In the lab, SnI4 (Pa-3) shows an optical gap of 2.6 eV (film, UV-vis absorption). According to LDA, the tin iodide SnI<sub>4</sub> (P2/c) has a theoretical smallest direct gap of 0.301 eV.

At the PBE level, the molybdenum zirconium nitride MoZr<sub>2</sub>N<sub>3</sub> (P-3m1) shows a volume per atom of 11.4 Å^3/atom.

According to PBE, the strontium aluminum hafnium oxide SrAl<sub>2</sub>HfO<sub>6</sub> (P4/mmm) has a direction-averaged hole mass m<sub>h</sub> (harmonic mean) of 0.828 mₑ.

According to revPBE, Pt<sub>3</sub>PdGe<sub>2</sub>Si<sub>2</sub> (Pm) ((010) plane strained biaxially by +0.75%) has a N(E) within ~0.2 eV of E<sub>F</sub> of 0.268 states/eV per atom.

At the MACE-MPA-0 (machine-learned potential) level, the potassium cerium cobalt oxide KCeCo<sub>2</sub>O<sub>6</sub> (P4/mmm) shows a compression modulus of 142 GPa.

According to LDA, an atomically thin sheet of ZrPI (in-plane ε<sub>xx</sub> = ε<sub>yy</sub> = +1%) has a direction-averaged hole mass m<sub>h</sub> (harmonic mean) of 0.323 mₑ, an energy difference ΔE with respect to the unstrained lattice of 1.833 meV per atom and an average in-plane stress (tensile positive) of 0.685 N/m.

At the PBE level, intermetallic CoCuAl<sub>2</sub> (P4/mmm) (+1.5% uniaxial strain parallel to [001]) shows a lattice constant a of 2.868 angstrom, a lattice parameter c of 6.099 angstrom, a crystallographic density D<sub>x</sub> of 5.841 g/cm3, a mean NN distance of 2.506 angstrom, a shortest Al–neighbor distance in the first coordination shell of 2.474 angstrom and a maximum first-shell Al–neighbour separation r<sub>max</sub> of 3.265 angstrom.

At the r2SCAN level, WCu5 (P6322) (at 6 GPa) shows a lattice constant a of 4.426 angstrom, a lattice parameter c of 8.485 angstrom, a crystallographic density D<sub>x</sub> of 11.57 g/cm3, a mean NN distance of 2.539 angstrom, a shortest W–neighbor distance in the first coordination shell of 2.555 angstrom and a maximum first-shell W–neighbour separation r<sub>max</sub> of 2.589 angstrom.